| crystal | space group | system | measured | method | remark | result |
|---|---|---|---|---|---|---|
| Mg4ZrAg5 | P4/mmm | (110) surface, 8.9 Å film | - | r²SCAN+SOC | doubtful: it includes the strain energy of another functional's geometry | surface energy 1.08 J m⁻² |
| hexagonal CmCl3(0001) surface | No. 176 | 8.2 Å slab | - | PBEsol+U | - | surface energy 0.37 J m⁻² |
| triclinic Cu2HfSSe2 | No. 2 | neutral missing Se atom (v_Se) (4-fold site), supercell of 24 atoms | - | HSE | - | mean outward relaxation of the nearest neighbours around the defect -0.540 angstrom; displacement d_max of the most displaced host atom 2.178 angstrom |
| hexagonal ScAuSn | No. 186 | - | ScAuSn (F-43m): volume 22.04 Å³/atom (diffraction) | CHGNet 0.3.0 (machine-learned potential) | - | volume per atom 21.9 Å³/atom |
| hexagonal Au2Sb | No. 194 | Si substituting for Sb (Si_Sb), 1 out of 8 | - | HSE | - | density of states within about 0.4 eV of the Fermi energy 0.308 states/eV per atom |
| orthorhombic BaVO3Cl | No. 62 | - | - | LDA | - | calculated maximum gap around the Fermi energy 2.188 eV; calculated HOMO-LUMO energy gap ΔEHL 2.188 eV |
| monoclinic SnGe4Si7 | No. 8 | - | - | GGA-PBEsol | - | cell length a 14.70 angstrom; unit cell dimension b 3.937 angstrom; unit-cell edge length c 9.445 angstrom; density 3.830 g cm⁻³; average nearest-neighbour interatomic distance 2.396 angstrom; β angle of the conventional unit cell 106.0 ° |
| orthorhombic Ru3Rh2CoAl6(001) surface | No. 71 | 12.5 Å slab | - | r²SCAN+rVV10 | - | electron work function 4.84 eV |
| monoclinic NbCr2S6 | No. 12 | - | - | r²SCAN+rVV10 | - | magnetic moment per atom 0.57 μB/atom |
| ZrRhCuIn | - | film, in (110) orientation,, ~9 Å thick | - | HSE | - | electron work function 3.97 eV |
| orthorhombic AgSbS2(010) surface | No. 62 | 9.6 Å slab | bulk AgSbS2 (miargyrite, monoclinic, Cc): band gap 1.72 eV (powder, diffuse reflectance spectroscopy) | HSEsol+SOC | - | calculated band-gap energy 2.12 eV |
| orthorhombic ZrAgAl(010) surface | No. 63 | 8.0 Å slab | - | r²SCAN | - | density of states within about 0.2 eV of the Fermi energy 0.535 states/eV per atom |
| trigonal VWAl(11-20) surface | No. 156 | 4.3 Å slab | - | vdW-DF-C09 | doubtful: it includes the strain energy of another functional's geometry | surface energy 2.98 J m⁻² |
| rhombohedral ordered MgSe0.5Te0.5 | No. 166 | - | - | LDA | - | volume per atom 22.7 Å³/atom |
| orthorhombic TaRhP(001) surface | No. 62 | 7.1 Å slab | - | PET-MAD-S 1.6 (machine-learned potential) | - | surface energy 2.26 J m⁻² |
| trigonal LaPdSn | No. 157 | neutral missing Pd atom (v_Pd) (next to 3 La and 6 Sn), supercell of 27 atoms | - | r²SCAN | - | mean outward relaxation of the nearest neighbours around the defect -0.030 angstrom; displacement d_max of the most displaced host atom 0.170 angstrom |